DFT results

| crystal | symmetry | system | theory | remark | result | measured |
|---|---|---|---|---|---|---|
| La3O6Zn | Cmc2_1, no. 36 | - | DFT (r2SCAN) | - | theoretical band gap Eg 0.00 eV | - |
| LaN3Ta | P2_1/c, no. 14 | - | hybrid DFT (HSE06) | - | theoretical lowest direct bandgap 1.54 eV; theoretical electronic band gap Eg with SOC included 1.43 eV | - |
| Ba4As3 | I-43d | (100) surface | RPBE | - | DFT (RPBE) adsorption energy for H* 0.45 eV; energy of adsorption of CH3 (GGA-RPBE) 1.34 eV; H adsorption energy minus CH3 adsorption energy (RPBE) -0.90 eV | - |
| MoRh16Pt7 | Cm | - | DFT (r2SCAN) | - | bulk modulus 280 GPa | - |
| La3TmCu28O48 | Fm-3 | - | r²SCAN+U | 4f moments left out | largest atom-resolved magnetic moment 0.85 μB; μ0M 0.00 T | - |
| Hf5ZrN6 | C2/m | dilute Ag solute | DFT (r2SCAN) | - | solution energy of Ag relative to its pure element 2.14 eV; Ag solution enthalpy at saturation 2.14 eV; volume change per Ag solute atom 2.6 Å³ | - |
| ZrCuSiAs-type AsLaOZn(102) | - | - | DFT (r2SCAN) | - | molecular H2 adsorption energy (DFT, r2SCAN) -0.10 eV | - |
| BiLaO3 | R3c, no. 161 | Be at the Bi position (Be(Bi)) | the study of a defect (r²SCAN, against HSE06's band edges) | - | energy of formation of the defect with the Fermi energy at the gap centre, in the growth limit that favours it 1.04 eV | - |
| Ca2In6O12Sr | P-6, no. 174 | - | the study of doping limits (r²SCAN, against HSE06's band edges) | - | n-type Fermi-level limit below EC 0.89 eV; p-type Fermi-level pinning energy above the valence-band maximum 1.28 eV | - |
| Ni3Pt4Sc | I4/mmm, no. 139 | - | DFT (r2SCAN) | - | magnetic moment per atom 0.40 μB per atom | - |
| Ni2W | Immm, no. 71 | - | DFT-LDA | - | atomic volume 11.7 Å³/atom | - |
| AgGaTe3Zn | Cm, no. 8 | - | r²SCAN with spin-orbit coupling | - | conduction-band-edge spin splitting calculated with r²SCAN 0.000 meV; coefficient of the k-linear term in the conduction-band-edge spin splitting calculated with r2SCAN 0.36 eV Å; relative weight of the Rashba component in the r2SCAN conduction-band-edge spin texture 75 %; proportion of conduction band edge spin polarization along one axis, r2SCAN meta-GGA 77 %; overall uniaxial spin fraction at the conduction band minimum in r²SCAN 77 %; valley splitting at the valence band maximum (r2SCAN) 0.000 meV | - |
| B2Nb2Re(110) | P4/mbm, no. 127 | - | DFT (r2SCAN) | - | surface energy σ 3.41 J/m² | - |
| GaLa3O6 | Cmc2_1, no. 36 | - | DFT (r2SCAN) | - | E_f -3.34 eV/atom | - |
| Ga2Se3(0001) | R-3m, no. 166 | - | r²SCAN+D4 | - | surface energy σ 0.14 J/m² | - |
| Mg5S4Se | R-3m, no. 166 | - | DFT (r2SCAN) | - | energy separation to the next conduction band at the CBM 1.15 eV; minimum energy spacing between the highest and second-highest valence bands near the band edge 0.00 eV; hole effective mass in the lightest direction 0.74 m_0; depth of the highest opposite-spin valence state below the valence band maximum 0.00 eV; energy separation between the highest and second-highest valence bands at the VBM k-point 0.00 eV | - |
| Ni7Pt4 | P-1 | - | DFT (r2SCAN) | - | atomic volume 12.6 Å³/atom | - |
| V2Ni21B6 | Fm-3m | (311) surface, no spin | DFT (r2SCAN) | - | work function φ 4.92 eV | - |
| Ge2Hf(131) | Cmcm, no. 63 | - | DFT (r2SCAN) | - | surface energy σ 1.21 J/m² | - |
| Mg4Zr | C2/m, no. 12 | - | DFT (r2SCAN) | - | theoretical band gap Eg 0.00 eV | - |
| Ge2K2O6Zn | C222_1, no. 20 | - | DFT (r2SCAN) | - | bulk modulus 49 GPa | - |
| alpha-GeTe | R3m | - | hybrid DFT (HSE06) | - | theoretical lowest direct bandgap 1.09 eV; theoretical electronic band gap Eg with SOC included 0.61 eV | band gap = 0.6 eV (distorted rock salt) |
| Ba3Co(CN)3 | P63/m | - | r²SCAN+rVV10 | - | modulus of rigidity 26 GPa; Young's modulus 67 GPa | - |
| Ag2CdSSiTe3(11-2) | Cm, no. 8 | - | DFT (r2SCAN) | - | surface energy σ 0.30 J/m² | - |
| Nd5Se4Te | C2/m, no. 12 | - | r²SCAN+rVV10 | - | mass per unit volume 7.08 g/cc; energy above the convex hull of competing phases 20 meV/atom; density of states at the Fermi energy 0.49 per eV per atom | - |
| Au3Pd2 | Cmcm, no. 63 | - | DFT (r2SCAN) | - | magnetic moment per atom 0.00 μB per atom | - |
| Cu7Zn4Ge | P-1 | - | r²SCAN+rVV10 | - | magnetic moment per atom 0.00 μB per atom | - |
| perovskite O3VY | Pnma, no. 62 | - | hybrid DFT (HSE06) | - | mass per unit volume 5.57 g/cc; energy above the convex hull of competing phases -30 meV/atom | - |
| O11Sb4Ta2 | P-1, no. 2 | - | DFT (r2SCAN) | - | mass per unit volume 6.78 g/cc; energy above the convex hull of competing phases 42 meV/atom; E_coh 5.45 eV/atom | - |
| Nb3O8V | Cm, no. 8 | - | r²SCAN+U | - | bulk modulus 152 GPa | - |
| BCl3Y3 | I4_132, no. 214 | - | DFT (r2SCAN) | - | E_f -1.78 eV/atom | - |
| Cs2CuNbS4 | Fddd | - | DFT (r2SCAN) | - | mass per unit volume 3.64 g/cc; energy above the convex hull of competing phases -24 meV/atom; E_coh 4.23 eV/atom | - |